Computed values

Within DFT (PBEsol), Cu3Au-type Pt3Sn is found to have an electronic DOS in a window of about ±0.2 eV centered on the Fermi energy of 0.309 states/eV per atom and an avg. Fermi velocity vF of 3.112 10⁵ m/s.
CuIrNi (space group I4mm, No. 107) was studied in HSE06 hybrid DFT, where its calculated band gap Eg equals 0.00 eV.
Within DFT (PBEsol), O12WY6 (space group R-3, No. 148) is found to have a lowest zone-center optical phonon frequency (negative if imaginary) of 110.4 cm^-1, a mean electronic dielectric constant ε∞ of 4.615, a long-wavelength index of refraction (isotropic average) of 2.148 and a birefringence n∥ − n⊥ relative to the optic axis of -0.058.
Al2As2GaIn3P4 (space group Cm, No. 8) was studied in SevenNet-l3i5+D3(BJ) (machine-learned potential), where its ΔHf equals -0.34 eV/atom.
Within SOGGA11, Fr2I6InY (space group Fm-3m, No. 225) is found to have a ΔHf of -1.25 eV/atom.
Within DFT (PBEsol), Mg4O5Zn (space group I4/mmm, No. 139) is found to have a conduction-band effective mass of 0.34 m0.
AsAu (space group I4/mmm, No. 139) (on the lattice of AuSb) was studied in WC, where its calculated band gap Eg equals 0.00 eV.
LaTiZnGe2 (space group I-4m2) was studied in DFT (PBEsol), where its bulk modulus equals 91 GPa.
Within mTASK, Al2BaS4 (space group I422, No. 97) is found to have a conduction-band effective mass of 0.74 m0.
In3GaP2Sb2 (space group Cm) (at 3 GPa) was studied in HSE06 hybrid DFT, where its calculated smallest direct gap equals 0.529 eV.
Within PET-OMat-S (machine-learned potential), GaPTi2 (space group Cmcm, No. 63) is found to have a GH of 60.98 GPa, a Young's modulus (Voigt–Reuss–Hill average) of 156.5 GPa, a polycrystalline Poisson's ratio ν (Hill average) of 0.283, a longitudinal sound velocity vl (polycrystalline) of 6.307 km s⁻¹, a vt (polycrystal) of 3.470 km s⁻¹ and a Debye temperature (elastic) of 456.0 K.
GePb2Sn (space group P3m1, No. 156) (-0.8% biaxial strain in the (0001) plane) was studied in HSE03, where its volume equals 34.9 A^3/atom.
Pb4SeTe3 (space group P4/mmm, No. 123) (+3% biaxial strain in the (110) plane) was studied in DFT (PBEsol), where its elastic strain energy equals 21.19 meV atom⁻¹ and its mean in-plane stress σ∥ (positive = tensile) equals 3.214 GPa.
Within r2SCAN meta-GGA, AlBiLaO6Sc (space group R3, No. 146) is found to have a ΔHf of -3.05 eV/atom.
Within DFT (PBEsol), ScInBiO2 (space group I4mm) is found to have an electronic DOS in a window of about ±0.4 eV centered on the Fermi energy of 0.217 states/eV per atom and a highest zone-center phonon frequency of the computed cell of 671.4 cm^-1.
Within r2SCAN meta-GGA, TaTe4Tl3 (space group I-43m, No. 217) (remark: without LO-TO splitting) is found to have an ω_max(Γ) of 217 cm^-1.
Within r2SCAN+D3(BJ), AtO2Sb (space group Cmcm, No. 63) is found to have a lowest zone-center optical phonon frequency (negative if imaginary) of -31.50 cm^-1.
Within DFT (PBEsol), Al4PSb3 (space group P-43m, No. 215) is found to have a ΔHf of -0.19 eV/atom.
BaMgO8S2 (space group P-3m1, No. 164) was studied in DFT (PBEsol), where its conduction-band effective mass equals 0.53 m0.
Mg3O4Zn (space group Pmmm, No. 47) (-3% uniaxial strain along [010]) was studied in rigid-ion Morse (force field), where its volume equals 9.3 A^3/atom.
MgSe (space group P42/mnm) (-0.8% biaxial strain in the (100) plane) was studied in PBEsol+D4, where its static dielectric constant κ equals 7.0.
BiI6InRb2 (space group R3, No. 146) (at 1 GPa) was studied in MACE-MPA-0+D3(BJ) (machine-learned potential) (remark: doubtful: it relaxed to a cell whose proportions differ from the given one's by over 8%; without LO-TO splitting), where its ω_max(Γ) equals 120 cm^-1.
Within r2SCAN+rVV10, Fe6Sc2Ta3Ti (space group I4mm, No. 107) is found to have a ΔHf of -0.06 eV/atom.
pyrochlore Lu2O7V2 (at 3 GPa) was studied in DFT (PBEsol), where its total magnetic moment per atom equals 0.18 μB/atom. When Lu2O7V2 (pyrochlore, Fd-3m) at ambient pressure is measured, the saturation moment per atom is 0.169 μB (4.2 K).
Within DFT (PBEsol), beta-Ga2Se3 (space group Cc, No. 9) (+4.5% biaxial strain in the (010) plane) is found to have a lowest zone-center optical phonon frequency (negative if imaginary) of 48.61 cm^-1.
Within OFR2, AsCdPd5 (space group P4/mmm, No. 123) is found to have an electronic DOS in a window of about ±0.2 eV centered on the Fermi energy of 0.363 states/eV per atom.
Within DFT (PBEsol), TaNi6Zn (space group P-6m2) is found to have a lowest zone-center optical phonon frequency (negative if imaginary) of 100.9 cm^-1, a phonon-induced electrical resistivity parallel to the basal plane at 300 K of 29.12 uOhm cm, a phonon-limited resistivity along the c axis at 300 K of 17.44 uOhm cm, an electron-phonon mass enhancement parameter λ of 0.141 and a conduction-electron mean free path at 300 K of 12.98 nm.
chalcopyrite AgAlSe2 (space group I-42d, No. 122) (at 1 GPa) was studied in DFT (PBEsol), where its volume equals 23.7 A^3/atom. In experiments on AgAlSe2 (I-42d) at ambient pressure, the volume is 23.83 Å³/atom (diffraction).
Within r2SCAN meta-GGA, LuO4Y (space group C2/m, No. 12) is found to have a mean electronic dielectric constant ε∞ of 3.923 and a long-wavelength index of refraction (isotropic average) of 1.981.
Within HSE06 hybrid DFT, LaCuGa (space group C2/m) (remark: doubtful: it includes the strain energy of another functional's geometry) is found to have a ΔHf of -0.50 eV/atom.
Within DFT (PBEsol), Li3TaS4 (space group P-43m) is found to have a bulk modulus of 12 GPa.
Within DFT (PBEsol), defect chalcopyrite CdGa2S4 (space group I-4) is found to have a lowest zone-center optical phonon frequency (negative if imaginary) of 81.56 cm^-1.